Simulation summary

Be2SnSiSb2As2 (space group P1) by DFT-PBEsol -> formation energy 0.0 eV per atom
Ti2TaNi2Al5 (space group P4/mbm) by BEEF-vdW (remark: doubtful: it includes the strain energy of another functional's geometry) -> formation energy -0.4 eV per atom
manganese ditelluride (space group P-3m1) by DFT (LDA) (remark: doubtful) -> formation energy -0.1 eV per atom; vs experiment: MnTe2 (Pa-3): formation enthalpy = -124.7 kJ/mol, or -0.4308 eV/atom (powder, 298 K, EMF with liquid electrolyte)
Zr3Nb2N5 (space group C2/m) by DFT-PBEsol -> formation energy -1.6 eV per atom
NbGe (space group P213) by DFT-PBEsol -> formation energy -0.4 eV per atom
Pb2SnS3 (space group Imm2) by DFT-HSE06 -> formation energy -0.5 eV per atom
ZnHgPb8Se8Te2 (space group Amm2) by DFT-r2SCAN -> formation energy -0.5 eV per atom
Nb4CoRh3 (space group Fmm2) by DFT-HSE06 (remark: doubtful: it includes the strain energy of another functional's geometry) -> formation energy -0.3 eV per atom
zinc metatitanate (space group P-1) by optB86b-vdW (remark: doubtful: it includes the strain energy of another functional's geometry) -> formation energy -2.4 eV per atom; vs experiment: ZnTiO3 (R-3): formation enthalpy = -2.681 eV/atom (298 K)
Y4CBiSb (space group Cmcm) by r2SCAN+SOC (remark: doubtful: it includes the strain energy of another functional's geometry) -> formation energy -0.9 eV per atom
ZrAl2Si (space group I4/mmm) by DFT-HSE06 (remark: doubtful: it includes the strain energy of another functional's geometry) -> formation energy -0.5 eV per atom
AlB2P2As (space group I-4m2) by PET-OMAD-S+D3(BJ) (machine-learned potential) -> formation energy -0.2 eV per atom
copper disulfide (space group R-3m) by DFT-HSE06 (remark: doubtful: it includes the strain energy of another functional's geometry) -> formation energy -0.1 eV per atom
Sc5C (space group R-3m) by DFT-PBEsol -> formation energy -0.2 eV per atom
WPO4F (space group C2/c) by DFT-PBEsol -> formation energy -2.0 eV per atom
Pd8Sn3 (space group C2/m) by DFT-r2SCAN -> formation energy -0.5 eV per atom
AgNi2Pd2Sn (space group Imm2) by PET-OMat-S (machine-learned potential) -> formation energy 0.0 eV per atom
Al2Ga3N3As2 (space group C2) by DFT-r2SCAN -> formation energy -0.6 eV per atom
Hf2PtSe3Te3 (space group Cm), nanosheet, 1 layer thick by r2SCAN+D3(BJ)+SOC (remark: doubtful: it includes the strain energy of another functional's geometry) -> formation energy -0.8 eV per atom
La3RhZn3SnGe (space group P-6) by PET-MAD-S 1.6 (machine-learned potential) -> formation energy -0.7 eV per atom
Ti2PtAl3 (space group P63/mmc) by DFT-r2SCAN -> formation energy -0.8 eV per atom
La2PtPd2 (space group Immm) by vdW-DF3-opt2 (remark: doubtful: it includes the strain energy of another functional's geometry) -> formation energy -0.9 eV per atom
Ba2Au6Ge3 (space group P-62m) by DFT-r2SCAN -> formation energy -0.5 eV per atom
Mg6SiGe3 (space group Amm2) by DFT-PBEsol -> formation energy -0.2 eV per atom
ScCu2AlGa2 (space group Cccm) by optB86b-vdW (remark: doubtful: it includes the strain energy of another functional's geometry) -> formation energy -0.3 eV per atom
NiTi (space group P21/m) by r2SCAN+rVV10 (remark: doubtful: it includes the strain energy of another functional's geometry) -> formation energy -0.4 eV per atom; vs experiment: NiTi (B2, Pm-3m): formation enthalpy = -67 kJ/mol
HfPo (space group P63/mmc) by DFT-PBEsol -> formation energy -0.2 eV per atom
NaBaHgBi (space group F-43m) by DFT-HSE06 -> formation energy -0.7 eV per atom
Hf2TiS4Se2 (space group P-3m1) by r2SCAN+D3(BJ) -> formation energy -1.6 eV per atom
Mg2HgZnSe2S2 (space group C2) by PET-OMat-S (machine-learned potential) -> formation energy -0.9 eV per atom
Hf3WPd4Si4 (space group Pm) by DFT-r2SCAN -> formation energy -0.8 eV per atom
RhCoP (space group P4/nmm) by DFT-r2SCAN -> formation energy -0.6 eV per atom